First-principles data

Ag2Ga in P2/m | MS0 | density of states N(E) averaged over approximately EF ± 0.4 eV: 0.290 states/eV per atom
BrK5O2Pd in P4/mmm, strontium on the potassium site (10-fold site), on 1 of 20 sublattice sites | DFT-PBEsol (remark: doubtful: the moment doesn't fit the electron count, so bands are partly filled on this k-mesh) | total spin moment per cell: 0.774 μB | largest single-site spin moment (m_max): 0.011 μB
AlAs4GaSr3 in Cm | DFT-HSE06 (remark: doubtful: it includes the strain energy of another functional's geometry) | formation energy per atom: -1.00 eV atom⁻¹
CuSbTe in P213, Se substituting for Te, 1 in 8 | PET-OMAD-S (machine-learned potential) | substitution energy E_sub: -0.18 eV
Hf2CrN3 in Immm, neutral B interstitial, 30-atom cell, from the pure elements | DFT-PBEsol | formation energy: 3.63 eV
Cl6Rb2Re in Fm-3m, neutral chlorine vacancy, supercell of 36 atoms | DFT-r2SCAN (remark: not the ground state) | mean radial shift ⟨Δr⟩ of the defect's first neighbours (negative if inward): -0.062 Å | maximum atomic displacement in the host lattice: 0.205 Å
AuIn2Pd8 in C2/m | DFT-PBEsol (remark: without LO-TO splitting) | highest Γ-point phonon frequency: 205 cm⁻¹
GaMg2Y3 in C2/m | SevenNet-l3i5 (machine-learned potential) | arithmetic mean of the Voigt and Reuss shear moduli: 17.81 GPa | Young's modulus (Voigt–Reuss–Hill average): 47.54 GPa | C11: 78.73 GPa | C12: 38.54 GPa | C13: 27.27 GPa | C33: 88.68 GPa
Sb5Se8 in F-43m | DFT-PBEsol | ν_VRH: 0.438 | polycrystalline longitudinal sound velocity: 2.656 km s⁻¹ | S-wave velocity of the polycrystalline material: 0.880 km s⁻¹ | Debye temperature derived from elastic moduli: 95.15 K
NaLi3Ca4Tl4Sn4 in P-43m | optB88-vdW (remark: doubtful: it includes the strain energy of another functional's geometry) | formation energy referenced to the F-43m phases of NaCaTlSn and LiCaTlSn: 1.644 meV atom⁻¹
CsKAl2Te4 in C2 | DFT-HSE06 | calculated electronic band gap: 2.74 eV
antiperovskite Ba3SnO in Pm-3m, Br substituting for O, 1 in 8 | GAM (remark: doubtful: it includes the strain energy of another functional's geometry) | substitution energy E_sub: 2.30 eV
chalcopyrite MgSiAs2 in I-42d, Cu substituting for Si, 1 in 10 | DFT-HSE06 | calculated widest DOS gap near the Fermi level EF: 0.977 eV | calculated E_LUMO − E_HOMO: 0.000 eV [experiment: undoped MgSiAs2 (I-42d): band gap 1.83 eV]
ScTi3(001) in Pmmn, thickness t = 20.9 Å | DFT-PBEsol | specific surface energy: 1.72 J m⁻²
Ba6Ga5O in R-3c, neutral gallium vacancy (4-fold site), supercell size: 24 atoms, reference: pure elements | DFT-PBEsol | formation energy: 1.82 eV
CaLu2O4 in Cmcm, Sb substituting for Ca, 1 in 4 | r2SCAN+rVV10 | total spin moment per cell: 1 μB | largest single-site spin moment (m_max): 0.114 μB
CrS3Sb in Pnma, phosphorus on the sulfur site (next to 2 Cr and 1 Sb), on 1 of 24 sublattice sites | DFT (LDA) (remark: doubtful: it includes the strain energy of another functional's geometry) | substitution energy E_sub: 1.52 eV
Cu6O8Sc in Fm-3m | PBEsol+DMFT | largest screened d-shell local moment in the paramagnetic phase: 0.552 μB | max. d-shell μ_inst: 0.901 μB
NaCl-type GaTe, germanium on the gallium site, on 1 of 27 sublattice sites | PET-MAD-S 1.6 (machine-learned potential) | substitution energy E_sub: 0.50 eV
Au2Sc2Zn3, (100)-oriented film, around 9 Å in thickness, indices relative to the ordered structure's axes, outermost Au exchanged for Pt | optPBE-vdW | workfunction: 3.77 eV
BiInMn2O6 in R3, cobalt on the manganese site (site 1 of 2), on 1 of 8 sublattice sites | TM | total spin moment per cell: 28 μB | largest single-site spin moment (m_max): 3.924 μB
NTa2 in P-31m, tungsten on the tantalum site, on 1 of 18 sublattice sites | DFT-PBEsol | substitution energy E_sub: 1.28 eV
BrCl3Rb4 in I4/mmm, tellurium on the chlorine site (site 1 of 2), on 1 of 15 sublattice sites | r2SCAN+rVV10 | total spin moment per cell: 1 μB | largest single-site spin moment (m_max): 0.731 μB
CaGeO8P2 in C2/c | DD-r2SCANH | calculated widest DOS gap near the Fermi level EF: 8.703 eV | calculated E_LUMO − E_HOMO: 8.703 eV